mBJ run on BST50 (P4/mmm) finished: calculated band-gap energy = 2.77 eV [experiment: BaSrTi2O6 (alloy, Pm-3m): band gap = 3.46 eV (film, optical absorption edge)]